formula & symmetry & system & expt. & theory & remark & result \\
\hline
Cd3SSeTe & P3m1 & - & - & GGA-PBE & doubtful & elastic constant C13 29.20 GPa; elastic constant C33 68.21 GPa; elastic constant C44 11.80 GPa \\
NaCl-type zirconium monoboride & - & on the lattice of ZrC & - & GGA-PBE & - & density of states within about 0.2 eV of the Fermi level 0.528 states/eV per atom; mean Fermi velocity 6.836 10⁵ m/s; shear modulus (Hill average) 106.2 GPa; Young's modulus (Hill average) 279.2 GPa; elastic constant C11 550.4 GPa; elastic constant C12 100.1 GPa \\
Al$_{4}$AsSb$_{3}$ & Cmmm & - & - & PET-OMat-S (machine-learned potential) & - & formation energy 0.19 eV per atom \\
ZnCd$_{2}$WN$_{4}$ & Pc & -0.75% biaxial strain in the (001) plane & - & r²SCAN & - & mean electron effective mass 0.77 electron masses \\
A15 Cr$_{3}$Ge & - & on the lattice of Cr3Si & - & GGA-PBEsol & - & mean distance to the nearest neighbour 2.299 Å; mean distance from the Ge site to its 12 nearest neighbours 2.496 Å \\
GaAlP2 & R3m & - & - & GFN1-xTB (tight binding) & - & elastic constant C44 34.01 GPa; Poisson's ratio (Hill average) 0.265; Vickers hardness (empirical estimate) 5.807 GPa; longitudinal speed of sound in a polycrystal 6.324 km/s; transverse speed of sound in a polycrystal 3.576 km/s; elastic Debye temperature 423.2 K \\
BaSrOS & P4/mmm & - & - & HSE06@PBE & - & calculated band gap 3.34 eV \\
alpha′-Ag3In & Pm-3m & - & - & rVV10 & - & mean Fermi velocity 11.69 10⁵ m/s \\
Fe & Im-3m & -1.6% biaxial strain in the (001) plane & unstrained Fe (α, bcc, Im-3m): density 7.87 g/cm³ (298 K) & DFT-LDA & - & density 9.023 g/cm³; mean distance to the nearest neighbour 2.373 Å; shortest distance from Fe to its first shell of neighbours 2.373 Å; longest distance from Fe to its first shell of neighbours 2.373 Å; strain normal to the (001) plane 1.928 % \\
Ti$_{2}$NbW$_{3}$Al$_{10}$ & P4mm & +3% biaxial strain in the (110) plane & - & PET-OMAD-S (machine-learned potential) & - & energy relative to the unstrained cell 26.03 meV/atom; mean in-plane stress, positive in tension 8.577 GPa \\
Ru & Fm-3m & - & Ru (P63/mmc): volume 13.57 Å³/atom (diffraction) & GGA-PBE & - & volume 13.8 Å³ per atom \\
Cu$_{2}$SnPd & P$\bar{6}$m2 & - & - & GGA-PBE & - & density of states within about 0.2 eV of the Fermi level 0.473 states/eV per atom; Drude plasma energy (mean over directions) 7.023 eV; Drude plasma energy (in the basal plane) 7.078 eV; Drude plasma energy (along c) 6.913 eV; resistivity times mean free path, ρλ (mean over directions) 8.822 10⁻¹⁶ Ω m²; resistivity times mean free path, ρλ (in the basal plane) 8.603 10⁻¹⁶ Ω m² \\
Mg2ZnO3 & P3m1 & +0.8% biaxial strain in the (0001) plane & - & DFT-LDA & - & strain normal to the (0001) plane -1.140 % \\
CrB-type strontium monosilicide & Cmcm & +2.4% biaxial strain in the (100) plane & - & GGA-PBEsol & - & density of states within about 0.2 eV of the Fermi level 0.352 states/eV per atom \\
Ir$_{2}$Au$_{2}$Ga$_{3}$Al$_{3}$ & Pm & - & - & GGA-PBE & - & density of states within about 0.2 eV of the Fermi level 0.209 states/eV per atom \\
Ni$_{2}$AuIn$_{3}$ & Cccm & at 2.5 GPa & - & GGA-PBE & - & volume 19.3 Å³ per atom \\